crystal & space group & system & theory & remark & result & experiment \\
\hline
TlGaSeTe & P$\bar{6}$m2 & -1.5% biaxial strain parallel to (0001) & rev-vdW-DF2 & - & volume 30.3 Å³/atom & - \\
ordered In$_{0.5}$Ga$_{0.5}$As & Pmm2 & - & PBEsol+D3 & doubtful & mean Fermi velocity 10.60 10⁵ m/s & - \\
LiZrRhSn & F$\bar{4}$3m & - & MACE-MPA-0 (machine-learned potential) & - & longitudinal speed of sound in a polycrystal 5.266 km/s; transverse speed of sound in a polycrystal 2.783 km/s; elastic Debye temperature 362.1 K & - \\
Ga2Al4As5P & P3m1 & - & PET-OMat-S (machine-learned potential) & - & shear modulus (Hill average) 40.25 GPa; Young's modulus (Hill average) 100.3 GPa; elastic constant C11 124.1 GPa; elastic constant C12 43.39 GPa; elastic constant C13 28.70 GPa; elastic constant C33 142.1 GPa & - \\
TiNi$_4$Al$_5$ & P4/mmm & -1% biaxial strain parallel to (001) & MEAM (force field) & doubtful: it relaxed to a cell whose proportions differ from the given one's by over 8% & volume 12.9 Å³/atom & - \\
SrFeAlSe$_4$ & P4/nbm & pressure: 3 GPa & M06-SX & - & largest spin moment on one atom 3.914 μB & - \\
Ni$_7$Co & R$\bar{3}$m & - & SevenNet-0 (machine-learned potential) & - & volume 10.9 Å³/atom & - \\
Cd2GeO4 & I4/mmm & - & HSE06+BSE & - & reflectance at 589 nm 16.15 %; refractive index at 589 nm 2.344 & - \\
CsCoC$_4$O$_4$ & I$\bar{4}$ & -1.5% biaxial strain parallel to (001) & PET-OMat-S (machine-learned potential) & - & volume 19.3 Å³/atom & - \\
Y$_6$As$_2$Sb$_3$Bi & C2/m & - & hybrid DFT (HSE06) & - & density of states within about 0.4 eV of the Fermi level 0.092 states/eV per atom & - \\
CaCu$_2$Se$_4$ & I4$_1$/a & pressure: 1 GPa & DFT-PBEsol & - & reflectance at 589 nm 52.02 %; refractive index at 589 nm 1.756; extinction coefficient at 589 nm 2.655; refractive index at 193 nm 1.681; extinction coefficient at 193 nm 1.579 & - \\
SrB$_2$O$_4$ & Cccm & - & HSE06+BSE & - & binding energy of the lowest direct exciton 0.902 eV; reflectance at 589 nm 7.104 %; refractive index at 589 nm 1.727 & SrB2O4 (Pbcn): refractive index = 1.66 (powder, at 589 nm, greatest principal value, grain immersion) \\
BiInSe$_3$ & R3m & - & rVV10 & doubtful & electron effective mass 0.21 m_e & - \\
MgPt$_2$Al & P4/mmm & - & MS-PBEl & - & calculated band gap 0.00 eV & - \\
CoNi$_4$Ru$_2$Al$_4$ & P3m1 & strained +0.75% in shear between [11$\bar{2}$0] and [1$\bar{1}$00] & DFT (r2SCAN) & - & magnetic moment 0.32 μB/atom & - \\
Sr$_3$Au$_2$Sn$_3$Pb & P$\bar{1}$ & P1-ordered, unlike-pair fraction 0% & HSEsol & doubtful: it includes the strain energy of another functional's geometry & energy relative to the Cm order with 33% unlike pairs -0.585 meV/atom & - \\